compound, space group, case, experiment, method, remark, result
CO2, Fm-3m, -, -, r²SCAN+rVV10, -, D(E) averaged from about 0.2 eV below to about 0.2 eV above EF 0.629 states/eV per atom; mean Fermi speed 4.123 10⁵ m/s; energy relative to the Pa-3 phase 3697 meV atom⁻¹
PbRuO3, P21/m, -, -, DFT-PBEsol, -, Debye characteristic temperature from elastic data 289.4 K
bcc chromium, -, "(001) biaxial strain, ε = +0.5%", -, TPSS, -, D(E) averaged from about 0.2 eV below to about 0.2 eV above EF 0.685 states/eV per atom; mean Fermi speed 5.350 10⁵ m/s; strain energy Es 0.984 meV atom⁻¹; avg. in-plane stress (+ = tension) 2.883 GPa
Fe2Co9Pd, P3m1, -, -, MACE-MPA-0 (machine-learned potential), -, bulk modulus B0 171 GPa
Ga2InP2As, Pmm2, -, -, DFT-r2SCAN, -, conduction-band effective mass 0.09 m_e
YLuCd2P2O2, P2/m, -, -, DFT-r2SCAN, -, ΔEf -1.90 eV atom⁻¹
BiO2, C2/c, +3% biaxial strain in the (001) plane, unstrained BiO2 (C2/c): optical gap 2.0 eV (at an unstated temperature), DFT-HSE06, -, computed bandgap 2.03 eV
Zr3PtNiCuAl3, P-6, -, -, DFT-HSE06, -, wavenumber of the lowest-lying optical phonon at the Brillouin zone centre (negative if imaginary) 110.0 cm⁻¹
TlScO2, Ima2, -, -, MACE-MPA-0 (machine-learned potential), -, bulk modulus B0 42 GPa
C6H2B2F2Se4, P-1, -, -, SCAN0, -, computed minimum direct band gap 4.794 eV
SnHg2Zn2S5, C2221, -, -, DFT (LDA), doubtful: it includes the strain energy of another functional's geometry, ΔEf -0.49 eV atom⁻¹
C8O4Te2, Pnnm, -, -, r²SCAN+D4, -, wavenumber of the lowest-lying optical phonon at the Brillouin zone centre (negative if imaginary) 20.16 cm⁻¹